crystal  symmetry  functional  remark  V/N [A^3/atom]  measured
cesium magnesium iodide  P63/mmc  HSE06  -  42.7  -
Rb2NbBr2I4  C2/m  GGA-PBEsol  -  36.8  -
ErS  Fm-3m  GGA-PBEsol  not the ground state  20.4  volume = 20.15 Å³/atom (diffraction)
Be2Zn3SSe4  I-4m2  HSE06  -  20.0  -
HfAg5  P4/mmm  HSE06  -  18.4  -
FePd2SeS  Ima2  PET-OMat-S (machine-learned potential)  -  15.4  -
CsTl4I5  Immm  r²SCAN  -  46.7  -
Zr5Al  P-62m  GGA-PBEsol  -  21.3  -
strontium polonide  Fm-3m  PBEsol+D3  -  37.6  volume = 39.23 Å³/atom (diffraction)
Ta4Ru3Al  P4/mmm  GGA-PBEsol  -  15.8  -
Ta4W2Mo3  P-3m1  SevenNet-l3i5 (machine-learned potential)  -  16.8  -
tin ditelluride  P-3m1  rev-vdW-DF2  -  32.6  -